DFT results

According to r2SCAN+rVV10, triclinic IrO5P2 (space group No. 2) has a V/N of 12.8 Å³ per atom.

At the r2SCAN level, hexagonal ordered MnSn0.5Ge0.5 (space group No. 191) shows a V/N of 17.3 Å³ per atom.

According to r2SCAN+U, orthorhombic Be4NiO5 (space group No. 31) has a V/N of 7.4 Å³ per atom.

At the LDA level, rhombohedral As shows a V/N of 20.4 Å³ per atom. When it is measured, the volume is 21.53 Å³/atom (diffraction).